First-principles data

Rb3OI (Pm-3m, cubic) by r2SCAN => formation energy from the elements -1.4 eV per atom
akimotoite (MgSiO3), -0.75% [1-100] uniaxial strain by PBEsol => computed minimum direct energy gap 6.209 eV; vs expt.: unstrained MgSiO3 (enstatite, Pbca): band gap = 8.8 eV (300 K, normal-incidence specular reflectance)
barium magnesium antimonide BaMgSb (I4/mmm, tetragonal) by PBEsol => second-order elastic constant C33 70.02 GPa, second-order elastic constant C44 16.22 GPa, Poisson's ratio (Voigt–Reuss–Hill average) 0.227, longitudinal sound velocity vl (polycrystalline) 3.651 km s⁻¹, aggregate shear-wave velocity VS 2.170 km s⁻¹, θD from the mean sound velocity 226.2 K
CaZnSSe (P-4m2) by PET-OMat-S (machine-learned potential) => second-order elastic constant C44 4.39 GPa, Poisson's ratio (Voigt–Reuss–Hill average) 0.413, longitudinal sound velocity vl (polycrystalline) 4.165 km s⁻¹, aggregate shear-wave velocity VS 1.606 km s⁻¹, θD from the mean sound velocity 180.1 K
gamma-TeO2 (P2_12_12_1, orthorhombic), shear strain of +4.5% between the [010] and [001] directions by HISS => computed minimum direct energy gap 5.083 eV; vs expt.: unstrained TeO2 (alpha-TeO2 (paratellurite), P41212): smallest direct gap = 3.79 eV (powder, diffuse reflectance spectroscopy)
Tl2HSCl (P4mm) by RPA@r²SCAN => formation energy from the elements -0.6 eV per atom
Ti3SnCGe3 (P3m1, trigonal) by HSE06 => computed energy gap 0.0 eV
Be2AuGaSe4 (I-42m) by r2SCAN => hole eff. mass (directional harmonic avg.) 0.333 m0
beryllium sulfide BeS (P-3m1, trigonal) by RPA@r²SCAN => formation energy from the elements -1.2 eV per atom; vs expt.: BeS (F-43m): formation enthalpy = -55.8 kcal/mol (298 K)
yttrium silver selenide YAgSe2 (P2/m, monoclinic) by r2SCAN => formation energy from the elements -1.4 eV per atom
sodium silver scandium chloride NaAg2ScCl6 (R-3, rhombohedral) by LDA => average electron effective mass 1.94 m0
TiSiC2 (P3m1, trigonal), under 12 GPa by r2SCAN => lowest ω_opt(Γ) (< 0 if imaginary) 215.1 cm-1, average lattice thermal conductivity at room temperature 103.2 W m-1 K-1, κ_lat ⊥ c at room temperature 121.6 W m-1 K-1, c-axis lattice thermal conductivity at room temperature 66.42 W m-1 K-1, average lattice thermal conductivity of the isotopically pure crystal at room temperature 110.7 W m-1 K-1
SnGe3Si2N8 (R3m, rhombohedral) by r2SCAN => average electron effective mass 0.42 m0
scandium gallium nitride Sc5GaN6 (Pmmm, orthorhombic) by r2SCAN => aggregate shear-wave velocity VS 5.646 km s⁻¹, θD from the mean sound velocity 831.8 K
Li2Ba2ZrS5 (C2/m), -0.5% biaxial strain in the (001) plane by r2SCAN => E_strained − E_unstrained 0.382 meV per atom, mean biaxial stress (tension positive) -0.525 GPa
PbSi4C5 (P3m1, trigonal) by AK13 => computed minimum direct energy gap 1.196 eV